First-principles data

Task: estimate the rev-vdW-DF2 result for HgPb3Se2Te2 (P3m1).
Answer: E_f -0.2 eV/atom

Task: estimate the r2SCAN result for Sr2Pd2Au2SiGe3 (C2).
Answer: E_f -0.6 eV/atom

Q: What does PBEsol give for Co4Sc2BCSi2 (Amm2)?
A: The E_f is -0.7 eV/atom.

Q: What does LDA give for Zr2HfCN2 (Imm2) (remark: doubtful: it includes the strain energy of another functional's geometry)?
A: The E_f is -2.0 eV/atom.

Q: What does HSE06 give for AlCuAg (Ama2)?
A: The E_f is -0.1 eV/atom.

Task: estimate the r2SCAN result for Ga5InP4As2 (P3m1).
Answer: E_f -0.4 eV/atom

Q: What does HSE06 give for Ca2MgS3 (Immm)?
A: The E_f is -2.0 eV/atom.

Q: What does r2SCAN+SOC give for Ti2TaSn (Ama2)?
A: The E_f is -0.2 eV/atom.

Q: What does PBEsol give for Al3AgTi2 (Cmmm)?
A: The E_f is -0.4 eV/atom.

Q: What does LDA give for Mg2NaRbAs2 (P4mm)?
A: The E_f is -0.6 eV/atom.

Q: What does MACE-MPA-0 (machine-learned potential) give for ZrLi2O3 (Cmmm)?
A: The E_f is -2.8 eV/atom.
When ZrLi2O3 (C2/c) is measured, the formation enthalpy is -1762 kJ/mol (298 K, Kubaschewski's thermochemical tables).

Q: What does PBEsol give for In4Pt3 (Cmmm)?
A: The E_f is -0.4 eV/atom.